Compound; Space group; System; measured; Theory; Remark; Result
LiBrF₆; R3̄m, no. 166; -; -; PBEsol; -; "lowest optical phonon at the zone centre (negative if imaginary) -111.1 cm⁻¹; mean electronic relative permittivity 2.144; long-wavelength refractive index (mean over directions) 1.464; birefringence (extraordinary less ordinary index) 0.091"
Na₃Sr₃AsSb₂; P6̄2m, no. 189; -; -; HSE06; -; calculated band gap 1.61 eV
HfFeIrTl; F4̄3m, no. 216; -; -; LDA; -; volume 15.7 Å³ per atom
HfIr₂Cu; P4/mmm, no. 123; -; -; MACE-MPA-0 (machine-learned potential); -; volume 15.0 Å³ per atom
LaInF₆; Fm3̄m, no. 225; +2% isotropic strain within the (001) plane; -; PBEsol; without LO-TO splitting; top optical phonon 550 cm⁻¹
TiPt₂O₆; P3̄1m, no. 162; -; -; PBEsol; -; volume 10.5 Å³ per atom
bcc Na; -; -2.25% isotropic strain within the (111) plane; unstrained Na (Im-3m): volume 37.71 Å³/atom (5 K, diffraction); HISS; doubtful: the k-mesh, or the interpolation on it, may be too coarse; volume 37.3 Å³ per atom
YAlSbAsO8; I-4m2; -; -; r2SCAN; -; volume 12.2 Å³ per atom
Ga7PAs4Sb2; R3m; -; -; r2SCAN; -; "lattice constant a 4.083 Å; lattice constant c 70.05 Å; density 5.234 g/cm³; mean distance to the nearest neighbour 2.461 Å"
LiY₂AuO₂Te₂; P4̄m2, no. 115; -; -; evGW0@r²SCAN; -; calculated band gap 1.56 eV
B₂S₃; Cmc2₁, no. 36; +0.5% [100] uniaxial strain; unstrained B2S3 (phase not stated): band gap 3.7 eV; HSE06; -; calculated band gap 3.06 eV
K₂CdSnO₄; I4̄, no. 82; -; -; PBEsol; -; energy of formation -1.48 eV per atom
ZrSi₂C₃; Imm2, no. 44; -; -; r2SCAN; -; "lattice constant a 3.211 Å; lattice constant b 9.925 Å; lattice constant c 4.569 Å; density 4.183 g/cm³; mean distance to the nearest neighbour 1.930 Å"
TiNbMoZn; P4mm, no. 99; -2% [001] uniaxial strain; -; r2SCAN; -; "density of states within about 0.2 eV of the Fermi level 0.783 states/eV per atom; mean Fermi velocity 2.998 10⁵ m/s; energy relative to the unstrained cell 3.294 meV/atom; uniaxial stress, positive in tension -3.553 GPa"
MgZn4O5; I4/mmm; -; -; PBEsol; -; energy of formation -1.64 eV per atom
EuAgSeF; P4/nmm, no. 129; +1% [110] uniaxial strain; -; r2SCAN; without LO-TO splitting; top optical phonon 280 cm⁻¹
SrSc₂TiO₆; P3̄m1, no. 164; in the SrSc₂HfO₆ lattice; -; ωB97X; -; calculated band gap 7.96 eV
SnSi6C; Pm; -; -; r2SCAN; -; volume 18.6 Å³ per atom
Ba₄H₄At₃Cl; I4mm, no. 107; -; -; HSE06; doubtful: it includes the strain energy of another functional's geometry; energy of mixing from BaHAt and BaHCl in the P4/nmm structure 20.39 meV/atom
SrBaTi₂N₄; P4mm, no. 99; -; -; PBEsol+DMFT; -; "largest lasting moment of a d shell in the paramagnet 0.000 μB; largest instantaneous moment of a d shell 1.385 μB"
NiCu₄; I4/m, no. 87; under biaxial strain of +2.4% in the (001) plane, other dimensions fixed; -; r2SCAN; -; "density of states within about 0.2 eV of the Fermi level 0.427 states/eV per atom; energy relative to the unstrained cell 14.01 meV/atom; mean in-plane stress, positive in tension 7.799 GPa"
Ba₄SiGeO₈; Pmn2₁, no. 31; at 16 GPa; -; r²SCAN+D3(BJ); -; volume 14.0 Å³ per atom
ordered Mg₀.₂₅Zn₀.₇₅Se; R3m, no. 160; -; -; HSE06; -; energy of formation -1.00 eV per atom
CsVCl₆; F4̄3m, no. 216; -; -; HSE06; -; energy of formation -1.33 eV per atom